Simulation summary

[MACE-MPA-0 (machine-learned potential)] TaTi2Si6 (C222): energy of formation = -0.53 eV/atom
[PBEsol] Al3As2Sb (P3m1), on the lattice of Ga3As2Sb: elastic constant C33 = 131.4 GPa, elastic constant C44 = 30.60 GPa, Poisson's ratio (Hill average) = 0.281, longitudinal speed of sound in a polycrystal = 5.383 km/s, transverse speed of sound in a polycrystal = 2.972 km/s, elastic Debye temperature = 338.9 K
[PET-MAD-S 1.6 (machine-learned potential)] Ru5W4Ti (P4/mmm, No. 123), under biaxial strain of +2.4% in the (001) plane, other dimensions fixed: energy relative to the unstrained cell = 31.85 meV/atom, mean in-plane stress, positive in tension = 14.41 GPa
[PBEsol] nickel monoxide (NiO) (Fm-3m, No. 225) (remark: not the ground state): density = 7.133 g/cm³, mean distance to the nearest neighbour = 2.056 Å, lattice constant a = 4.112 Å, mean distance from the Ni site to its 6 nearest neighbours = 2.056 Å; vs observed: density = 6.67 g/cm³ (cubic, 298 K), a = 4.18 Å
[PBE+SOC] MoSeTe (P63mc): hole mass (harmonic mean over directions) = 1.071 m_e
[HSE06@PBE] indium monosulfide (InS) (P-6m2, No. 187): theoretical smallest direct gap = 1.456 eV; vs observed: InS (Pnnm): smallest direct gap = 2.45 eV (single crystal, 290 K, electroreflectance)
[PET-OMAD-S (machine-learned potential)] ZnLaPO (P4/nmm, No. 129), under biaxial strain of -1% in the (100) plane: energy relative to the unstrained cell = 1.381 meV/atom, mean in-plane stress, positive in tension = -1.279 GPa
[PBE+D3] lithium metagermanate (Li2GeO3) (Cmc2_1, No. 36): mean electron mass = 0.53 m_e
[r²SCAN] Ni2CoSi6 (Immm, No. 71), uniaxially strained by -1% along [010]: lattice constant a = 3.794 Å, lattice constant b = 5.281 Å, lattice constant c = 11.39 Å, density = 5.020 g/cm³, mean distance to the nearest neighbour = 2.299 Å, shortest distance from Co to its first shell of neighbours = 2.291 Å
[r2SCAN+rVV10] Ni2PtFe (R-3m, No. 166): density of states within about 0.2 eV of the Fermi level = 0.973 states/eV per atom, mean Fermi velocity = 3.521 10⁵ m/s, spin polarisation near the Fermi level = -69.18 %, largest spin moment on one atom = 2.989 μB
[PBE] Ho9Cr4Pd (P63/mmc): volume = 24.2 Å³/atom
[LDA] TaZr3Hf2N6 (P3m1, No. 156), under biaxial strain of -1.5% in the (0001) plane: density of states within about 0.4 eV of the Fermi level = 0.299 states/eV per atom
[LDA] W2S3Se, 2D form, +1.5% uniaxial strain along the shortest lattice vector (remark: doubtful): electron affinity = 3.78 eV
[PBEsol] Pb3Si3N8 (R3, No. 146): theoretical smallest direct gap = 0.406 eV
[LDA] cubic hafnium dioxide: shear modulus (Hill average) = 127.6 GPa, Young's modulus (Hill average) = 333.8 GPa, elastic constant C11 = 624.3 GPa, elastic constant C12 = 123.0 GPa, elastic constant C44 = 78.21 GPa; vs observed: HfO2 (P21/c): shear modulus = 109.2 GPa (powder, sonic resonance at room temperature), Young's modulus = 283.6 GPa (powder, sonic resonance at room temperature)
[PET-MAD-S 1.6+D3(BJ) (machine-learned potential)] trigonal selenium, under an applied pressure of 4 GPa: lowest optical phonon at the zone centre (negative if imaginary) = 135.2 cm⁻¹
[PBEsol] AlGa2As2Sb (Imm2, No. 44), uniaxially strained by +1.5% along [100]: energy relative to the unstrained cell = 1.643 meV/atom, uniaxial stress, positive in tension = 1.425 GPa
[PBE] cubic BaZrO3 (Pm-3m), +2.25% shear strain between [001] and [110]: theoretical smallest direct gap = 3.272 eV; vs observed: unstrained BaZrO3 (cubic perovskite, Pm-3m): smallest direct gap = 5.3 eV (Gamma-Gamma)
[PBEsol] NaNO2 (Imm2), +1.6% uniaxial strain along [010], other dimensions held: mean electron mass = 2.97 m_e
[PET-OMAD-S+D3(BJ) (machine-learned potential)] Sc2In3N5 (R-3m, No. 166): volume = 11.7 Å³/atom
[PBEsol] W3NbS8 (Pmm2, No. 25), under an applied pressure of 8 GPa: density of states within about 0.4 eV of the Fermi level = 0.221 states/eV per atom
[SevenNet-l3i5 (machine-learned potential)] erbium niobate (ErNbO4) (I-4m2, No. 119), under biaxial strain of -1% in the (001) plane: volume = 14.8 Å³/atom
[PBE+D3(BJ)] arsenic(III) selenide (As2Se3) (C2/m, No. 12), uniaxially strained by +2% along [001]: longest distance from As to its first shell of neighbours = 2.788 Å, mean transverse strain = -0.408 %
[WC] HfBeSi (P6_3/mmc, No. 194): energy of formation = -0.69 eV/atom
[Stillinger-Weber (force field)] HgZnSTe (Pmm2, No. 25): lowest optical phonon at the zone centre (negative if imaginary) = 83.51 cm⁻¹
[PBE] AlBiO3 (R3m, No. 160), at the lattice parameters of BiFeO3: mean electron mass = 0.44 m_e
[HSE06@PBE] GaAl3O6 (R3, No. 146): theoretical smallest direct gap = 6.706 eV; vs observed: GaAl3O6 (alloy, R-3c): band gap = 7.88 eV (film, XPS energy-loss onset)
[PBE] In2AuNi3 (P-3m1, No. 164): density of states within about 0.2 eV of the Fermi level = 0.559 states/eV per atom, Drude plasma energy (mean over directions) = 5.690 eV, Drude plasma energy (in the basal plane) = 6.017 eV, Drude plasma energy (along c) = 4.971 eV, resistivity times mean free path, ρλ (mean over directions) = 9.058 10⁻¹⁶ Ω m², resistivity times mean free path, ρλ (in the basal plane) = 8.256 10⁻¹⁶ Ω m²
[GFN1-xTB (tight binding)] Ga5InP4 (R3m, No. 160): lowest optical phonon at the zone centre (negative if imaginary) = 30.57 cm⁻¹
[PBEsol] GeSi4C5 (P3m1, No. 156): mean electron mass = 0.34 m_e
[PBE] Mo4InSe8 (F-43m) (remark: doubtful: it includes the strain energy of another functional's geometry): energy of formation = -0.51 eV/atom
[RPBE] CsCl-type lithium auride (Pm-3m, No. 221): volume = 16.0 Å³/atom